DFT results

rhombohedral Sb2Se3 (space group R-3m); TASK; computed min. direct gap: 0.291 eV; vs expt.: Sb2Se3 (phase not stated): smallest direct gap 1.17 eV (polycrystal, stoichiometric)
dolomite-type Mg0.5Cd0.5CO3 (space group R-3), -1% biaxial strain in the (0001) plane; HSE06@PBE; computed min. direct gap: 6.223 eV
Pb3ZrTi2O9 (space group Cmmm); hybrid DFT (HSE06); computed min. direct gap: 3.368 eV
rhombohedral ordered W0.5Mo0.5S2 (space group R3m), -2.4% biaxial strain in the (0001) plane; GFN1-xTB (tight binding) (remark: doubtful: it relaxed to a cell whose proportions differ from the given one's by over 8%); computed min. direct gap: 1.506 eV; vs expt.: unstrained W0.5Mo0.5S2 (alloy, 2H, P63/mmc): smallest direct gap 1.94 eV (80 K, reflectance spectroscopy)
rhombohedral ordered In0.5Ga0.25Al0.25Sb (space group R3m); LAK; computed min. direct gap: 0.277 eV
SnSiP2 (space group P3m1); hybrid DFT (HSE06); computed min. direct gap: 1.917 eV
wurtzite AlSb (space group P63mc); DFT-PBEsol; computed min. direct gap: 0.974 eV; vs expt.: AlSb (F-43m): smallest direct gap 2.3 eV
LiFeO2 (space group I41/amd); DFT-PBE (remark: doubtful: the gap is so narrow that the bands may be crossed or inverted); computed min. direct gap: 0.025 eV